First-principles data

pavonite (AgBi3S5), ε_biax = +3% in the (100) plane, all other strains zero | DFT (r2SCAN) | electron band mass: 0.29 m0
CsCl-type BrTl in No. 221 | WC | electron band mass: 0.20 m0 [observed: electron mass = 0.52 m_e (polaron mass, low temperature, cyclotron resonance)]
MgIn2SiN4 in I-42m, +0.8% biaxial strain in the (001) plane | DFT-PBEsol | electron band mass: 0.18 m0
monoclinic C4H7I2NTe2 in No. 9 | hybrid DFT (HSE06) (remark: doubtful: the k-points may have missed a band edge, or a crossing of bands) | electron band mass: 1.79 m0
Ni2BrCl3 in P-1, P-1 order with 50% unlike pairs | MS1 | electron band mass: 1.25 m0
wurtzite SZn | r²SCAN+D3(BJ) | electron band mass: 0.20 m0 [observed: electron mass = 0.28 m_e (experimental value quoted from Madelung's 1992 compilation)]
tetragonal Hg2Mg3Se5 in No. 119 | LAK | electron band mass: 0.17 m0
alpha-cristobalite GeO2 | PBEsol+D3(BJ) | electron band mass: 0.41 m0
NiAs-type MgTe in P63/mmc, +3% biaxial strain in the (0001) plane | DFT (LDA) | electron band mass: 0.26 m0
triclinic C22H24S4 in No. 2 | SCC-DFTB+LJ (tight binding) | electron band mass: 4.11 m0
monoclinic Mo2O8Zr in No. 12, uniaxial strain ∥ [001]: +1.6% | rev-vdW-DF2 | electron band mass: 1.01 m0
rhombohedral BaF6Pb in No. 148 | r²SCAN+D3(BJ) | electron band mass: 0.81 m0
In2AlN3 in P3m1 | rSCAN | electron band mass: 0.12 m0
BiNS2F6 in Cmmm, +2.25% shear strain between [100] and [010] | r²SCAN+D3(BJ) (remark: doubtful) | electron band mass: 2.10 m0
rhombohedral CKN in No. 160, at 10 gigapascals | DFT-PBEsol | electron band mass: 0.70 m0
trigonal CdMgTe6Zn4 in No. 156 | DFT-PBEsol | electron band mass: 0.09 m0
tetragonal BrOSb in No. 129, (001) in-plane biaxial strain of +1.5% | LDA (VWN) | electron band mass: 0.34 m0
rhombohedral MgSe2Zn in No. 160, (10-10) in-plane biaxial strain of +2.4% | DFT-PBEsol | electron band mass: 0.12 m0
beta-CCuNS in No. 160, uniaxial strain ∥ [11-20]: +1.6% | M11-L | electron band mass: 0.55 m0
Ag2PbSiO4 in I-4 | DFT-PBEsol | electron band mass: 0.79 m0
hexagonal C2CsNiRb in No. 187 | DFT-PBEsol | electron band mass: 0.28 m0
triclinic C14H4S12 in No. 2 | r²SCAN+D3(BJ) | electron band mass: 2.49 m0
cubic CaCoH6Na in No. 216, at the lattice parameters of NaSrCoH6 | SCAN | electron band mass: 0.75 m0
monoclinic Cu2Ga2GeSe8Si in No. 5 | DFT (r2SCAN) | electron band mass: 0.25 m0